Calculated properties

Q: What does rev-vdW-DF2 give for Ge substituting for P (site 1 of 2) in Al2PAs (space group R3) (1 in 8)?
A: The computed widest gap near the Fermi level is 0.378 eV and the computed gap between filled and empty levels is 0.000 eV.

Task: estimate the RS-DDH result for a substitutional Sn impurity at the P site ($\mathrm{Sn_{P}}$) in Zn$_{4}$P$_{6}$N$_{12}$S (space group I-43m, no. 217) (1 out of 12).
Answer: computed widest gap near the Fermi level 5.135 eV, computed gap between filled and empty levels 0.000 eV, net spin moment of the cell 1 μB and largest spin moment on one atom 0.087 μB

Q: What does TM give for the neutral O vacancy ($\mathrm{V_{O}}$) in LaOH (space group F-43m, no. 216) (simulation box of 24 atoms)?
A: The computed widest gap near the Fermi level is 2.577 eV and the computed gap between filled and empty levels is 0.000 eV.

Task: estimate the DFT-PBEsol result for a substitutional Y impurity at the Zn site ($\mathrm{Y_{Zn}}$) (site 4 of 5) in CdZn$_{5}$O$_{6}$ (space group Pm, no. 6) (1 out of 10).
Answer: computed widest gap near the Fermi level 0.392 eV and computed gap between filled and empty levels 0.000 eV

Q: What does DD-RSH-CAM give for neutral Sr on the Ca site ($\mathrm{Sr_{Ca}}$) in Sr$_{2}$CaSbBr$_{3}$ (space group P4/mmm, no. 123) (simulation box of 28 atoms)?
A: The computed widest gap near the Fermi level is 2.879 eV and the computed gap between filled and empty levels is 2.879 eV.

Q: What does N12 give for 6H-ZnS (space group P6$_{3}$mc, no. 186)?
A: The computed widest gap near the Fermi level is 2.541 eV and the computed gap between filled and empty levels is 2.541 eV.
Experiment gives it a band gap of 3.84 eV (6H).

Q: What does DFT-PBEsol give for Cs$_{2}$SnZn$_{2}$Te$_{4}$ (space group P-1, no. 2)?
A: The computed widest gap near the Fermi level is 0.409 eV and the computed gap between filled and empty levels is 0.409 eV.

Task: estimate the DFT-HSE06 result for ilmenite-type MgGeO3 (space group R-3).
Answer: computed widest gap near the Fermi level 5.921 eV and computed gap between filled and empty levels 5.921 eV
Measurements on MgGeO3 (Pbca) find an optical gap of 5.68 eV (polycrystal, 295 K, diffuse reflectance).

Task: estimate the MN15 result for rutile-type SiO$_{2}$.
Answer: computed widest gap near the Fermi level 10.66 eV and computed gap between filled and empty levels 10.66 eV
Experiment gives it an optical gap of 8.75 eV (single crystal, 290 K, optical absorption threshold).

Task: estimate the BEEF-vdW result for Ga$_{4}$PAs$_{3}$ (space group P-4m2, no. 115).
Answer: computed widest gap near the Fermi level 0.790 eV and computed gap between filled and empty levels 0.790 eV
In the lab, Ga4PAs3 (alloy, F-43m) shows a band gap of 1.72 eV (film, photoluminescence).

Task: estimate the HSE06+D3(BJ) result for MgSnO$_{2}$ (space group Aem2, no. 39).
Answer: computed widest gap near the Fermi level 2.243 eV and computed gap between filled and empty levels 2.243 eV

Q: What does r2SCAN+rVV10 give for a substitutional Si impurity at the Se site ($\mathrm{Si_{Se}}$) (3-fold site) in Bi$_{2}$Se$_{3}$O$_{10}$ (space group C2/c, no. 15) (1 out of 6)?
A: The computed widest gap near the Fermi level is 4.072 eV and the computed gap between filled and empty levels is 4.072 eV.

Task: estimate the DFT-HSE06 result for Ga$_{2}$PAs (space group P1, no. 1) (+2% biaxial strain in the (010) plane ({110} of the parent cubic lattice)).
Answer: computed widest gap near the Fermi level 1.621 eV and computed gap between filled and empty levels 1.621 eV
Experiment gives unstrained GaP0.5As0.5 (alloy, F-43m) a band gap of 2.05 eV.

Q: What does DFT-HSE06 give for As substituting for Te (next to 3 Cd and 1 Mg) in MgCd3S3Te (space group Cm) (1 in 4) (remark: doubtful: a missing or small moment may come from starting with too little spin, or none)?
A: The computed widest gap near the Fermi level is 1.026 eV and the computed gap between filled and empty levels is 0.000 eV.

Task: estimate the RS-DDH result for the neutral Mg vacancy ($\mathrm{V_{Mg}}$) (site 4 of 5) in anti-B-sesquioxide-type Mg$_{3}$N$_{2}$ (space group C2/m, no. 12) (simulation box of 45 atoms).
Answer: computed widest gap near the Fermi level 1.618 eV, computed gap between filled and empty levels 0.000 eV, net spin moment of the cell 2 μB and largest spin moment on one atom 0.418 μB
As measured, undoped Mg3N2 (Ia-3) has a band gap of 2.8 eV.

Q: What does r2SCANh give for the neutral H interstitial ($\mathrm{H_{i}}$) in TlGeSbBr$_{6}$ (space group P312, no. 149) (simulation box of 27 atoms)?
A: The computed widest gap near the Fermi level is 2.708 eV, the computed gap between filled and empty levels is 2.708 eV, the net spin moment of the cell is 1 μB and the largest spin moment on one atom is 0.372 μB.

Q: What does DFT-HSE06 give for MgCd3Hg4Te8 (space group Pmm2)?
A: The computed widest gap near the Fermi level is 0.634 eV and the computed gap between filled and empty levels is 0.634 eV.

Q: What does DFT (LDA) give for tetragonal perovskite SrHfO$_{3}$?
A: The computed widest gap near the Fermi level is 4.012 eV and the computed gap between filled and empty levels is 4.012 eV.
Experimentally, SrHfO3 (cubic perovskite, Pm-3m) has a band gap of 6.1 eV.

Task: estimate the evGW0@r2SCAN result for a substitutional Na impurity at the Rb site ($\mathrm{Na_{Rb}}$) in RbKS (space group Pnma, no. 62) (1 out of 8).
Answer: computed widest gap near the Fermi level 4.025 eV and computed gap between filled and empty levels 4.025 eV

Task: estimate the DD-r2SCANH+SOC result for the neutral Te vacancy ($\mathrm{V_{Te}}$) (site 1 of 6) in W$_{2}$MoTe$_{6}$ (space group P3m1, no. 156) (simulation box of 36 atoms).
Answer: computed widest gap near the Fermi level 0.254 eV and computed gap between filled and empty levels 0.254 eV

Q: What does DFT-HSE06 give for Bi substituting for Sb (next to 1 Co, 1 Rh and 2 Sb) in RhCo3Sb12 (space group R-3) (1 in 24)?
A: The computed widest gap near the Fermi level is 0.421 eV and the computed gap between filled and empty levels is 0.421 eV.

Task: estimate the DFT (LDA) result for a substitutional Ge impurity at the As site ($\mathrm{Ge_{As}}$) in Hg$_{3}$As$_{2}$Cl$_{2}$ (space group P-1, no. 2) (1 out of 10).
Answer: computed widest gap near the Fermi level 0.203 eV and computed gap between filled and empty levels 0.000 eV

Q: What does DFT-HSE06 give for Ti substituting for Sc in ScInN2 (space group Pmc21) (1 in 8)?
A: The computed widest gap near the Fermi level is 2.655 eV and the computed gap between filled and empty levels is 0.000 eV.

Task: estimate the DFT-HSE06 result for FrMnBr3 (space group P63/mmc) (remark: not the ground state).
Answer: computed widest gap near the Fermi level 3.937 eV, computed gap between filled and empty levels 3.937 eV and largest spin moment on one atom 4.660 μB

Task: estimate the DFT-HSE06 result for a substitutional Br impurity at the P site ($\mathrm{Br_{P}}$) in wurtzite BP (doped with 4.17% bromine) (remark: doubtful: the cell's symmetry or starting geometry may have kept it from a lower structure).
Answer: computed widest gap near the Fermi level 1.042 eV
In experiments on undoped BP (adamantine, F-43m), the band gap is 2.0 eV (300 K).

Task: estimate the HISS result for a substitutional Po impurity at the Te site ($\mathrm{Po_{Te}}$) in AuCuTeSe$_{3}$ (space group P2$_{1}$/m, no. 11) (1 out of 8) (remark: doubtful).
Answer: computed widest gap near the Fermi level 0.533 eV and computed gap between filled and empty levels 0.533 eV

Task: estimate the r2SCAN0 result for Mg$_{3}$Cd$_{4}$S$_{4}$Se$_{3}$ (space group P1, no. 1).
Answer: computed widest gap near the Fermi level 3.393 eV and computed gap between filled and empty levels 3.393 eV

Task: estimate the DFT-HSE06 result for a neutral Te-on-Al antisite in CsAlTe3 (space group P21/c) (40-atom cell).
Answer: computed widest gap near the Fermi level 0.874 eV, computed gap between filled and empty levels 0.675 eV, net spin moment of the cell 1 μB and largest spin moment on one atom 0.210 μB

Task: estimate the r2SCAN0 result for HgZn$_{3}$STe$_{3}$ (space group P3m1, no. 156).
Answer: computed widest gap near the Fermi level 1.373 eV and computed gap between filled and empty levels 1.373 eV

Task: estimate the HSE06+D3(BJ) result for a substitutional N impurity at the C site ($\mathrm{N_{C}}$) in Y$_{2}$CI$_{2}$ (space group R-3m, no. 166) (1 out of 7).
Answer: computed widest gap near the Fermi level 1.004 eV and computed gap between filled and empty levels 0.000 eV

Q: What does SOGGA give for a substitutional Sn impurity at the Al site ($\mathrm{Sn_{Al}}$) in SrAl$_{2}$Se$_{4}$ (space group Cccm, no. 66) (1 out of 16)?
A: The computed widest gap near the Fermi level is 1.373 eV and the computed gap between filled and empty levels is 0.179 eV.

Task: estimate the DFT-HSE06 result for TlSnCl$_{3}$ (space group P-1, no. 2).
Answer: computed widest gap near the Fermi level 3.522 eV and computed gap between filled and empty levels 3.522 eV